Compound & Symmetry & Case & Functional & Remark & Result & experiment \\
\hline
monoclinic Sn$_{3}$Ge$_{4}$Si$_{5}$ & Pm & Si-site Pb (PbSi) (site 3 of 5), 1 in every 10 substituted & HSE06 & - & computed widest gap near the Fermi level 0.402 eV; computed gap between filled and empty levels 0.402 eV & - \\
rhombohedral ordered W$_{0.5}$Mo$_{0.5}$S$_{1.5}$Te$_{0.5}$ & R3m & Te-site I (ITe), 1 in every 4 substituted & HSE06+D3(BJ) & - & computed widest gap near the Fermi level 0.728 eV; computed gap between filled and empty levels 0.000 eV & - \\
tetragonal SrLu$_{2}$O$_{4}$ (strontium lutetium oxide) & I4$_{1}$/amd & O-site S (SO), 1 in every 16 substituted & r2SCAN & - & computed widest gap near the Fermi level 3.565 eV; computed gap between filled and empty levels 3.565 eV & - \\
AgInTe2 & P-4m2 & Si substituting for In, 1 in 8 & HSE06 & - & computed widest gap near the Fermi level 0.497 eV; computed gap between filled and empty levels 0.000 eV & undoped AgInTe2 (I-42d): band gap = 0.96 eV \\
monoclinic Ga$_{2}$AlN$_{3}$ & Cc & N-site C (CN) (site 2 of 3), 1 in every 24 substituted & CAM-B3LYP & doubtful & computed widest gap near the Fermi level 4.094 eV & Ga2AlN3 (alloy, P63mc): band gap = 4.09 eV (film, photoluminescence peak) \\
triclinic Cd$_{3}$Hg$_{3}$S$_{5}$Se & P1 & neutral Cd monovacancy (VCd) (site 2 of 3), supercell of 36 atoms & HSE06 & - & computed widest gap near the Fermi level 1.106 eV; computed gap between filled and empty levels 0.000 eV & - \\
K2TlFeO4 & I-4 & - & HSE06 & not the ground state & computed widest gap near the Fermi level 2.026 eV; computed gap between filled and empty levels 2.026 eV; largest spin moment on one atom 4.078 μB & - \\
orthorhombic ordered Ga$_{0.25}$Al$_{0.75}$P & Amm2 & - & LDA & - & computed widest gap near the Fermi level 1.463 eV; computed gap between filled and empty levels 1.463 eV & - \\
monoclinic KGaCr$_{2}$O$_{8}$ & C2/m & neutral O monovacancy (VO) (site 1 of 3), supercell of 36 atoms & HSE06 & doubtful & computed widest gap near the Fermi level 2.021 eV & - \\
rhombohedral HgGeF$_{6}$ & R$\bar{3}$ & neutral Li interstitial defect (Li$_\text{i}$), supercell of 32 atoms & LDA & - & computed widest gap near the Fermi level 2.325 eV; computed gap between filled and empty levels 0.000 eV & - \\
cubic AlB$_{3}$N$_{4}$ & P$\bar{4}$3m & neutral native N interstitial (N$_\text{i}$), supercell of 32 atoms & MN15 & doubtful & computed widest gap near the Fermi level 3.562 eV & - \\
monoclinic K$_{2}$YBiS$_{4}$ & P2/m & Bi-site Sb (SbBi), 1 in every 4 substituted & SG4 & - & computed widest gap near the Fermi level 1.858 eV; computed gap between filled and empty levels 1.858 eV & - \\
cubic Cs$_{2}$LiYI$_{6}$ & Fm$\bar{3}$m & neutral Y-on-Li antisite (YLi), supercell of 40 atoms & PBE0 & - & computed widest gap near the Fermi level 3.472 eV; net spin moment of the cell 2 μB; largest spin moment on one atom 0.454 μB & - \\
orthorhombic Cd$_{3}$S$_{2}$Se & Immm & - & sX-LDA & - & computed widest gap near the Fermi level 0.491 eV; computed gap between filled and empty levels 0.491 eV & - \\
trigonal Na$_{6}$OTe$_{2}$ & P$\bar{3}$m1 & neutral Cu interstitial defect (Cu$_\text{i}$), supercell of 27 atoms & PBEsol & - & computed widest gap near the Fermi level 1.088 eV; computed gap between filled and empty levels 0.000 eV & - \\
tetragonal Sr$_{2}$CrTaO$_{6}$ & I4/m & Sr-site Rb (RbSr), 1 in every 8 substituted & HSE06 & not the ground state & computed widest gap near the Fermi level 3.342 eV; computed gap between filled and empty levels 0.000 eV; net spin moment of the cell 11 μB; largest spin moment on one atom 2.408 μB & - \\